Calculated properties

Crystal, Symmetry, System, Functional, Remark, Volume [Å³/atom], experiment
ZrNb2Al4, I4/mmm, -, DFT-r2SCAN, -, 17.5, -
1T-PtS2, P-3m1, (10-10)-plane biaxial strain: +1%, HSE06+D3, -, 18.8, unstrained PtS2 (P-3m1): volume = 18.26 Å³/atom (diffraction)
Cd2SnGeP3As, Pc, -, DFT-PBEsol, -, 24.5, -
Sr2Cu2O5, Pbam, uniaxial [001] strain of -3%, DFT-r2SCAN, -, 12.2, -
HfTiO4, Cmmm, -, WC, -, 11.5, -
AgGe2Te3, C2/m, C2/m ordered phase, DFT-r2SCAN, -, 25.6, -
Ga3B2SbN3As3, P31m, -, PET-OMat-S (machine-learned potential), -, 15.3, -
orthorhombic tridymite (SiO2), C2221, -, non-SCC DFTB (tight binding), -, 13.9, volume = 15.08 Å³/atom (diffraction)
Mg2InO4, I4/mmm, -, optPBE-vdW, -, 13.4, -
TiVSi, P4/nmm, -, MS-B86bl, -, 14.5, -
Ca2MgSi2O7, P-421m, -, SevenNet-l3i5 (machine-learned potential), -, 13.2, "volume = 12.82 Å³/atom (348 K, diffraction)"
Ti5Zn2Al, I4/mmm, -, DFT-r2SCAN, -, 15.9, -
15R-SiC, -, -, PET-OMat-S (machine-learned potential), -, 10.5, SiC (P3m1): volume = 10.34 Å³/atom (diffraction)
In3AlSb4, Amm2, -, DFT-HSE06, -, 33.5, -
Fe9Se10, P-1, -, DFT-PBEsol, doubtful, 18.2, -
K3SiTe3, C2/m, -, DFT-HSE06, -, 38.2, volume = 37.13 Å³/atom (diffraction)
Mn2PtPdNi2, P4/mmm, at 4 GPa, DFT-PBEsol, -, 12.7, -
In3Ga3P5As, P3m1, uniaxial [1-100] strain of -2%, DFT-PBEsol, -, 22.9, -
Co3Ag4Cu5, P3m1, -, SevenNet-0 (machine-learned potential), -, 13.9, -
C10H8BrN3O2, P21/m, -, PET-OMAD-S+D3(BJ) (machine-learned potential), -, 10.3, "volume = 11.20 Å³/atom (250 K, diffraction)"
Ni6PtPd, Cm, -, DFT-r2SCAN, -, 11.8, -
MnPd5, Cmmm, -, MACE-MPA-0 (machine-learned potential), -, 15.4, -
FeSi5, I4/mcm, -3% biaxial strain in the (001) plane, DFT-r2SCAN, -, 12.3, -
Ag2SiSe3, Cc, at 3 GPa, DFT-PBEsol, -, 21.2, -
TiTaPt2AlCu3, Pmm2, (001)-plane biaxial strain: -2%, DFT-r2SCAN, -, 14.1, -
Sn2Ti2S3Te5, P3m1, -, rVV10, -, 27.6, -
KNaTa2O6, Amm2, -, DFT-PBEsol, -, 12.5, -
AgHgCdSiS4, I-4, -, DFT-r2SCAN, -, 24.0, -
Sc3Au2Al4, C2/m, -, DFT-r2SCAN, -, 18.4, -
PbGe14Si, P3m1, at 3 GPa, DFT-PBEsol, -, 22.7, -
Mo6SnPb, Pm-3, -, DFT-PBEsol, -, 16.5, -
MgCo2O3, C2/m, -, PET-OMat-S (machine-learned potential), -, 9.8, -